[PBEsol] MoTiGe2Si2 [F222]: intrinsic resistivity at 300 K = 42.3 micro-ohm cm
[PBEsol] B2 MgAu [Pm-3m]: intrinsic resistivity at 300 K = 5.7 micro-ohm cm
[PBEsol] CVZr [R3m]: intrinsic resistivity at 300 K = 30.1 micro-ohm cm
[PBEsol] NaTl-type AlLi (remark: doubtful: the k-mesh, or the interpolation on it, may be too coarse): intrinsic resistivity at 300 K = 34.8 micro-ohm cm [observed: resistivity = 10 μΩ cm (NaTl type, approximate value)]
[r2SCAN] AlB2-type B2Sc [P6/mmm], +1.6% biaxial strain in the (10-10) plane: intrinsic resistivity at 300 K = 9.7 micro-ohm cm [observed: unstrained B2Sc (P6/mmm): resistivity = 55 μΩ cm (293 K, approximate, read from a figure)]
[PBEsol] NTaV [P4/nmm]: intrinsic resistivity at 300 K = 15.1 micro-ohm cm
[PBEsol] A15 AlMo3, at 3 GPa: intrinsic resistivity at 300 K = 18.3 micro-ohm cm [observed: AlMo3 (Pm-3n) at ambient pressure: resistivity = 45.9 μΩ cm (293 K)]
[PBEsol] alpha-Pt2Si, +2.25% uniaxial strain along [100]: intrinsic resistivity at 300 K = 4.5 micro-ohm cm [observed: Pt2Si (I4/mmm): resistivity = 35.2 μΩ cm (film, 295 K, four-point probe)]
[r2SCAN] TaW2 [P-3m1]: intrinsic resistivity at 300 K = 4.3 micro-ohm cm
[r2SCAN] fcc H2Nb, +2.4% uniaxial strain along [001]: intrinsic resistivity at 300 K = 14.1 micro-ohm cm
[PBEsol] AuCu3-type In3Y [Pm-3m]: intrinsic resistivity at 300 K = 12.6 micro-ohm cm [observed: resistivity = 8 μΩ cm (single crystal, 295 K, four-wire resistance)]
[PBEsol] alpha-Ti, -1.6% biaxial strain in the (0001) plane: intrinsic resistivity at 300 K = 44.9 micro-ohm cm [observed: unstrained Ti (P63/mmc): resistivity = 42 μΩ cm (bulk)]
[PBEsol] CN2Nb2Ti [P-6m2]: intrinsic resistivity at 300 K = 33.3 micro-ohm cm
[PBEsol] Ag2AuSn [P-6m2] (remark: doubtful): intrinsic resistivity at 300 K = 9.6 micro-ohm cm
[r2SCAN] PtCu [P-6m2]: intrinsic resistivity at 300 K = 4.3 micro-ohm cm
[PBEsol] fluorite-type H2La [Fm-3m], +3% biaxial strain in the (001) plane: intrinsic resistivity at 300 K = 17.4 micro-ohm cm [observed: unstrained H2La (Fm-3m): resistivity = 30 μΩ cm (295 K)]